compound & symmetry & system & method & result & experiment \\
\hline
W$_4$MoCAs$_4$ & P3m1, No. 156 & biaxially strained by -1.5% in the (11$\bar{2}$0) plane & PET-MAD-S 1.6 (machine-learned potential) & volume per atom 15 Å³ per atom & - \\
Fe$_3$CoPd$_4$Ni$_4$ & Pmm2, No. 25 & biaxially strained by -0.8% in the (001) plane & PBEsol & maximum first-shell bond length around cobalt 2.566 Å; strain component in the direction normal to (001) 0.833 % & - \\
FeB-type YNi & Pnma, No. 62 & biaxially strained by -1.6% in the (001) plane & PBEsol & mean density of states in a window of roughly ±0.2 eV centred on E$_F$ 0.741 states/eV per atom; E(ε) − E(0) 3.502 meV atom⁻¹; mean biaxial stress (tension positive) -1.709 GPa & - \\
wurtzite InP & - & at 0.5 GPa & PBEsol & frequency of the lowest Γ-point optical mode (negative values denote imaginary frequencies) 49.58 cm-1 & - \\
monoclinic Cu$_2$GeS$_3$ & - & biaxially strained by +1% in the (001) plane & PBEsol & maximum first-shell bond length around sulfur 2.351 Å; strain component in the direction normal to (001) -0.704 % & - \\
SbBP$_2$ & P3m1, No. 156 & at 3 GPa & rev-vdW-DF2 & mean density of states in a window of roughly ±0.4 eV centred on E$_F$ 0.290 states/eV per atom & - \\
LiCrO2 & C2/m & - & PBE & largest local magnetic moment (spin contribution) 2.292 Bohr magnetons & LiCrO2 (R-3m): ordered moment = 2.68 μB (for Cr, give or take 0.13) \\
NiPSe$_3$ & R3, No. 146 & biaxially strained by +1.5% in the (0001) plane & HSE06 & calculated minimum vertical band gap 2.502 eV; largest local magnetic moment (spin contribution) 1.460 Bohr magnetons & unstrained NiPSe3 (C2/m): optical gap = 1.2 eV \\
MoNbN$_2$ & P$\bar{6}$m2, No. 187 & +3.38% shear, axes [0001] and [11$\bar{2}$0] & r2SCAN & mean density of states in a window of roughly ±0.2 eV centred on E$_F$ 0.452 states/eV per atom; mean carrier speed at the Fermi energy 3.984 10⁵ m/s & - \\
SnGe2N4 & Imma & -1% biaxial strain in the (001) plane & LDA & orientationally averaged effective hole mass (harmonic average) 0.745 m₀ & - \\
GaBNP & Pm & - & PBE & average first-shell bond length around the Ga site 2.065 Å & - \\
GaAlS3 & R-3 & - & HSE06@PBE & calculated minimum vertical band gap 2.473 eV & - \\
Fe4Co3Pt & P4/mmm & -2% biaxial strain in the (100) plane & PBE & magnetic moment 2.1 μ_B/atom & - \\
NaLiI6O16 & P-4 & +0.8% biaxial strain in the (100) plane & PBE & calculated minimum vertical band gap 3.097 eV & - \\
CdPTe$_3$ & C2/m, No. 12 & - & PBE+D3(BJ) & volume per atom 30 Å³ per atom & - \\
Sr$_2$BiNbO$_6$ & Pmm2, No. 25 & - & TPSS & volume per atom 17 Å³ per atom & - \\